{"formula": "cubic perovskite SrTiO₃", "case": "-1.6% biaxial strain in the (001) plane", "xc": "LDA", "remark": "without LO-TO splitting", "maximum zone-center phonon frequency (no LO-TO splitting) [1/cm]": 607, "lab value": "unstrained SrTiO3 (cubic perovskite, Pm-3m): highest zone-centre phonon = 546 cm⁻¹ (earlier experimental reports)"}
{"formula": "CdZnTe2", "sg": "P3m1", "xc": "SevenNet-l3i5 (machine-learned potential)", "remark": "without LO-TO splitting", "maximum zone-center phonon frequency (no LO-TO splitting) [1/cm]": 158}
{"formula": "Sr2HfZrO6", "sg": "P4/mmm", "xc": "GGA-PBEsol", "remark": "without LO-TO splitting", "maximum zone-center phonon frequency (no LO-TO splitting) [1/cm]": 794}
{"formula": "D022 TaAl₃", "case": "+1% uniaxial strain along [001]", "xc": "PET-OMat-S (machine-learned potential)", "remark": "without LO-TO splitting", "maximum zone-center phonon frequency (no LO-TO splitting) [1/cm]": 348}